Computed values

Compound; Symmetry; Method; Result; measured
ThPuP2; R-3m; r2SCAN; ρλ along the worst axis 91.6 ×10⁻¹⁶ Ω m²; -
Sr2CaPdPt8; R-3m; r2SCAN; "real part of the dielectric function at 633 nm -8.5; imaginary relative permittivity (2nk) at 633 nm 21"; -
Ni3SnSe2S2; C2; HSE06; calculated direct gap Eg^dir 0.21 eV; -
ZrS2; P63mc; r²SCAN+rVV10; "shear modulus 22.2 GPa; Young's modulus (Y) 55.5 GPa; Poisson ratio (ν) 0.25; crystal density 3.72 g/cm³; inverse volume compressibility 28.0 GPa; universal anisotropy index A^U 8.0"; "ZrS2 (P-3m1): bulk modulus 32.7 GPa (powder, synchrotron XRD without pressure medium); ZrS2 (phase not stated): density 3.87 g/cm³ (hexagonal)"